formula & symmetry & system & theory & computed bandgap energy [eV] & expt. \\
\hline
CaLaAlO₄ & Cmcm, orthorhombic & - & HSE & 4.83 & - \\
ZnSnC₈O₈N₁₂H₂₀Cl₄ & P1, triclinic & no spin & HSE06+D3 & 4.74 & - \\
Mg₁₆Cr₇NbN₂₄ & Pm, monoclinic & - & r²SCAN & 0.32 & - \\
beta-GaSe & P63/mmc & - & optB88-vdW & 0.60 & band gap 2.0 eV \\
Sr₂Al₆O₁₁ & Pnnm, orthorhombic & start: r²SCAN & GW (G0W0@r2SCAN) & 7.32 & - \\
La₂ZnO₄ & P4₂/ncm, tetragonal & - & HSE & 3.09 & - \\
Ca₂MgGe₂O₇ & P4̄2₁m, tetragonal & - & DD-r2SCANH with spin-orbit coupling & 7.26 & - \\
TlBiP₂S₆ & P2₁, monoclinic & - & r2SCAN+rVV10 & 2.05 & band gap 1.81 eV (optical) \\
Zr₂S₃ & C2/m, monoclinic & - & r2SCAN+rVV10 & 0.00 & - \\
Mg16RhSn15O48 & R3 & - & r2SCANh & 1.55 & - \\
Ag₂CdZn₃Ga₂S₈ & P1, triclinic & - & HSE & 2.67 & - \\
Pd₆Ag₃Ge & C2/m, monoclinic & - & r²SCAN & 0.00 & - \\